1. Ag3SF2 (C2/m, #12): r²SCAN average DOS within approximately ±0.4 eV of the Fermi level 0.251 states/eV per atom
2. Pt8Co3Fe5 (Pm, #6), neutral Co on the Fe site (CoFe) (site 4 of 5), supercell of 32 atoms: HSEsol average DOS within approximately ±0.4 eV of the Fermi level 0.320 states/eV per atom, electron spin polarization in an energy window around E_F -30.93 %, M_tot per cell 50.74 μ_B, largest local spin magnetic moment μ_spin 3.565 μ_B
3. NbTaHf (I4mm, #107), (100) surface, 6.7 Å thick layer: r²SCAN work function φ 3.45 eV
4. Al4Mo (P1, #1), Si replacing Al (SiAl) (site 2 of 7), 1 of 24 replaced: r2SCAN+SOC average DOS within approximately ±0.4 eV of the Fermi level 0.274 states/eV per atom
5. AlNb2 (I4/mcm, #140): r2SCAN+SOC average DOS within approximately ±0.4 eV of the Fermi level 0.670 states/eV per atom
6. Sr3IrN3 (P63/m), O substituting for N, 1 in 12: HISS (remark: doubtful: the cell isn't fully relaxed) average DOS within approximately ±0.4 eV of the Fermi level 0.142 states/eV per atom
7. Hg2MgTe3 (Imm2, #44): r²SCAN harmonic mean of the directional hole effective masses 0.159 m0
8. infinite-layer CuBaO2: HSE12s calculated bandgap 0.00 eV
9. Zr2Hf3C2N3 (I4mm, #107), (110) surface, 6.8 Å thick layer: PBEsol average DOS within approximately ±0.2 eV of the Fermi level 0.234 states/eV per atom
10. Mg2AgAuO4 (Cmmm): SevenNet-0 (machine-learned potential) modulus of rigidity (Hill average) 34.35 GPa, E_Hill 92.58 GPa, highest zone-center phonon frequency of the computed cell 575.6 cm⁻¹, ΔE_mix vs. Cmmm MgAgO2 and Cmmm MgAuO2 19.97 meV/atom, VRH Poisson's ratio 0.348, longitudinal sound velocity v_l (polycrystalline) 4.603 km/s
11. Co6TiSi6 (P-31m, #162), Ga replacing Si (GaSi) (site 1 of 3), 1 of 18 replaced: PBEsol ΔE_sub 1.00 eV
12. Au5Cu6Zn (Immm), (001) surface, 11.8 Å film: r²SCAN (remark: doubtful) average DOS within approximately ±0.2 eV of the Fermi level 0.328 states/eV per atom
13. 2H beta-GaSe, Nb replacing Se (NbSe), 1 of 16 replaced: SevenNet-l3i5+D3(BJ) (machine-learned potential) ΔE_sub 3.62 eV
14. stannite-type SnZnAg2S4, Se replacing Ag (SeAg), 1 of 10 replaced: LDA (remark: doubtful: it includes the strain energy of another functional's geometry) ΔE_sub 1.96 eV
15. GaPt3O8 (R-3m, #166): r2SCAN+D3(BJ) lattice parameter a 6.153 Å, cell parameter along the c axis 12.84 Å
16. Zr5N5O2 (C2/m, #12), neutral N-site vacancy (VN) (4-fold site), 36 atoms per supercell, pure elements as reference: optPBE-vdW (remark: doubtful: it includes the strain energy of another functional's geometry) E_form 3.52 eV
17. In2Te (P-3m1, #164), Bi replacing Te (BiTe), 1 of 9 replaced: HSE06 (remark: doubtful) average DOS within approximately ±0.4 eV of the Fermi level 0.240 states/eV per atom
18. VCo (Pm-3m, #221), (110) surface, 8.1 Å thick layer: PBEsol work function φ 4.60 eV
19. ReMo2NbTe8 (Pmm2, #25), Se replacing Te (SeTe) (site 4 of 4), 1 of 32 replaced: rVV10 ΔE_sub -0.53 eV
20. Sc6IrSb2 (P31m), neutral Sc vacancy (12-fold site), 27-atom cell, from the pure elements: r²SCAN E_form 1.92 eV
21. Zn2SnCdTe4 (I-4, #82), Ga replacing Cd (GaCd), 1 of 4 replaced: PBE0 (remark: doubtful) M_tot per cell 1 μ_B
22. SrRa2Po3 (P-3m1, #164): PET-MAD-S 1.6 (machine-learned potential) C44 25.83 GPa, VRH Poisson's ratio 0.244, longitudinal sound velocity v_l (polycrystalline) 2.819 km/s, speed of sound (shear waves, polycrystal) 1.640 km/s, elastic Debye temperature θ_D 151.2 K
23. GaFe2Ti3 (P4/mmm, #123): r²SCAN lattice parameter a 2.937 Å, cell parameter along the c axis 9.490 Å, mass per unit volume 6.595 g/cm³, mean distance to the closest neighbouring atom 2.579 Å, minimum interatomic distance 2.544 Å
24. Sn2TaS3Te2Se (Cm, #8): rev-vdW-DF2 atomic volume 26.3 Å^3/atom
25. NiBaO2 (Cmcm, #63): HSE06 lattice parameter a 5.752 Å, b-axis length 9.141 Å, cell parameter along the c axis 4.791 Å [measured: a = 5.73, b = 9.2, c = 4.73 Å (diffraction, on the paper's own axes)]
26. AlB2-type MnB2, Mg replacing Mn (MgMn), 1 of 8 replaced: r²SCAN (remark: doubtful) ΔE_sub 0.99 eV
27. α-V2Zn3O8, Fe replacing Zn (Fe_{Zn}) (site 1 of 2), 1 of 6 replaced: PBEsol M_tot per cell 4 μ_B, largest local spin magnetic moment μ_spin 3.326 μ_B
28. AlRu6Zr5 (C2/m, #12): r²SCAN lattice parameter a 7.890 Å, b-axis length 13.66 Å, cell parameter along the c axis 4.546 Å
29. Ta2Bi4O11 (P-1, #2), P replacing O (PO) (site 4 of 11), 1 of 22 replaced: LDA calculated HOMO-LUMO gap 0.297 eV
30. Y2ScInO (P4/mmm), neutral Y-on-In antisite, 30-atom cell, from the pure elements: MS0 (remark: doubtful: it includes the strain energy of another functional's geometry) E_form 2.92 eV
31. Ga4Pt2RhBa (R-3m, #166), (10-10) surface, 6.1 Å thick layer: PBEsol work function φ 3.85 eV
32. RuIn2 (P4/mmm), Mg substituting for In, 1 in 16: r2SCAN+SOC ΔE_sub -0.04 eV